First-principles data

Within r2SCAN+rVV10, the (0001) face of hexagonal SrNi2Si (P63/mmc) (NM calculation) is found to have a work function of 2.52 eV.
cubic Mg2Sn3O8 (P4332) was studied in HSE, where its calculated band gap equals 4.22 eV.
Within r²SCAN, Sc3SbSe2 (C2/c) is found to have an energy of formation of -1.56 eV/atom.
Within r²SCAN, the (210) face of orthorhombic MgCd3S4 (Pmn21) is found to have a surface energy of 0.47 J/m2.
monoclinic ZnSiAsP (Cc) was studied in r²SCAN, where its shear modulus equals 54 GPa and its Young's modulus equals 134 GPa.
Within r²SCAN, monoclinic Tl3Ca4O9 (C2/m) is found to have a net moment of 0.06 μB/atom.
Within a photodiode's simulation (drift-diffusion, with HSE06's gap and AMSET on r2SCAN's bands), orthorhombic Mg5Se4S (Immm) is found to have a photodiode bandwidth of 1.99 GHz, a bandwidth-efficiency product of 0.13 GHz, a saturation current density of 476.4 A/cm² and a quantum efficiency at 355 nm of 7 %.
Within r²SCAN, Sc5WRu6 (Cmmm) is found to have a bulk modulus of 175 GPa.
Within r²SCAN, the (21-31) face of rhombohedral Ag2ZrTeO6 (R-3) is found to have a surface energy of 1.13 J/m2.
monoclinic AgCuF4 (P21/c) was studied in r2SCAN+U, where its shear modulus equals 20 GPa and its Young's modulus equals 55 GPa.
Within linear response in r2SCAN, TiCu3Zn (Cmcm) is found to have an electron-phonon coupling λ in r2SCAN of 0.18.
cubic CaCu6O8 (Fm-3m) was studied in r2SCAN+U, where its calculated band gap equals 0.00 eV.
Within r2SCAN+U, cubic Fe2O3 (Ia-3) is found to have a largest atomic moment of 3.97 μB, a magnetisation of 0.00 T and a lead of parallel spins over the best other order of -126 meV per magnetic atom. In experiments on it, the ordered moment is 4.02 μB (for Fe, 10 K, neutron powder diffraction). In experiments on Fe2O3 (γ (maghemite)), the saturation magnetisation is 0.524 T.
Mg2HgS3 (Cmc21) was studied in r²SCAN, where its net moment equals 0.00 μB/atom.
The (001) surface of La3AlGe3 (Imm2) was studied in r²SCAN, where its surface energy equals 0.67 J/m2.
cubic MgPo (F-43m) was studied in r²SCAN, where its density equals 5.24 g/cm³ and its energy above competing phases equals -403 meV/atom. In experiments on MgPo (NiAs type, P63/mmc), the density is 6.7 g/cm³ (calculated from lattice parameters).
Within r²SCAN, monoclinic Rh4GeSb3 (Pm) is found to have a net moment of 0.00 μB/atom.
tetragonal Sr8Sb4OF2 (I4/mmm) was studied in r2SCAN+rVV10, where its energy of formation equals -2.13 eV/atom.
Rb2AgScF6 (Fm-3m) was studied in r²SCAN, where its volume equals 17.1 Å³/atom.
cubic Cd4Te3Se (P-43m) was studied in AMSET without the carriers' screening of phonons (r2SCAN's bands fitted to HSE06's, with spin-orbit coupling), where its mobility of holes at 600 K by AMSET equals 20 cm²/(V s), its peak power factor with holes at 600 K by AMSET equals 10.0 μW/(cm K²), its Seebeck coefficient with 10¹⁹ holes per cm³ at 600 K by AMSET equals 379 μV/K, its peak figure of merit with holes at 600 K for an assumed lattice equals 0.44, its mobility of holes at 600 K by AMSET along the second-best axis equals 20 cm²/(V s) and its rate at which polar phonons scatter holes in the pure crystal at 600 K equals 132.9 per ps.
Within AMSET without the carriers' screening of phonons (r2SCAN's bands fitted to HSE06's, with spin-orbit coupling), BeSnP2 (I-42d) (temperature: 600, bands: hse06, carriers: holes, doping: 19) is found to have a mobility of holes at 600 K by AMSET of 95 cm²/(V s), a mobility of holes at 600 K by AMSET along the second-best axis of 99 cm²/(V s), a share of polar phonons in the pure crystal's scattering of holes at 600 K of 91 %, a rate at which polar phonons scatter holes in the pure crystal at 600 K of 38.7 per ps, a mobility with 10¹⁹ holes per cm³ at 600 K by AMSET of 60 cm²/(V s) and a conductivity with 10¹⁹ holes per cm³ at 600 K by AMSET of 96 S/cm.
Within anisotropic Eliashberg theory in r2SCAN, tetragonal NiZnAl4 (P4/mmm) (spin-orbit: if heavy) is found to have a superconducting temperature by anisotropic Eliashberg theory in r2SCAN, with any correction for spin-orbit coupling of 0.0 K.
Within r2SCAN+rVV10, orthorhombic CaTi2O5 (Pmmn) is found to have a shear modulus of 49 GPa and a Young's modulus of 119 GPa.
Within r2SCAN+rVV10, the (221) face of cubic CoAsS (P213) (NM calculation) (remark: may be polar) is found to have a surface energy of 1.81 J/m2.